DFT results

r2SCAN+D3(BJ) predicts that monoclinic Pt1 Se4 Sn1 [P2/m, monoclinic] ((100) plane strained biaxially by -0.5%) has an atomic volume of 23.6 Å3/atom. GFN1-xTB (tight binding) predicts that trigonal Ge5 Si7 [P3m1, trigonal] ((10-10) plane strained biaxially by -0.5%) has an atomic volume of 22.8 Å3/atom. PET-MAD-S 1.6 (machine-learned potential) gives trigonal Pb2 S3 Zn1 [P-3m1, trigonal] an atomic volume of 22.8 Å3/atom. PBE predicts that MgHfO3 [Cmce] has an atomic volume of 12.4 Å3/atom. PET-OMat-S (machine-learned potential) gives monoclinic Li2 O3 Te1 [Cc, monoclinic] ((100) plane strained biaxially by -1%) an atomic volume of 12.8 Å3/atom. Experimentally, unstrained Li2 O3 Te1 (C2/m) has a volume of 27.53 Å³/atom (diffraction). PBEsol gives 211 MAX phase Zr2CAl an atomic volume of 17.0 Å3/atom. r²SCAN predicts that AgInS2 [Aem2] has an atomic volume of 24.8 Å3/atom. When AgInS2 (R-3m) is measured, the volume is 19.76 Å³/atom (diffraction). MACE-MPA-0 (machine-learned potential) gives tetragonal ordered LiTa0.5Nb0.5O3 [P4/m, tetragonal] (at p = 8 GPa) an atomic volume of 11.1 Å3/atom. AM05 gives tetragonal Ce1 Ge2 Ni2 [I4/mmm, tetragonal] an atomic volume of 16.0 Å3/atom. PBEsol predicts that Ga1 P1 has an atomic volume of 20.1 Å3/atom. In experiments on it, the volume is 20.24 Å³/atom (diffraction). PBE predicts that Ga3AlO6 [Cm] (+0.5% biaxial strain in the (100) plane) has an atomic volume of 10.6 Å3/atom. PBE+D3(BJ) gives hexagonal Al1 B1 N1 P1 [P-6m2, hexagonal] an atomic volume of 15.0 Å3/atom.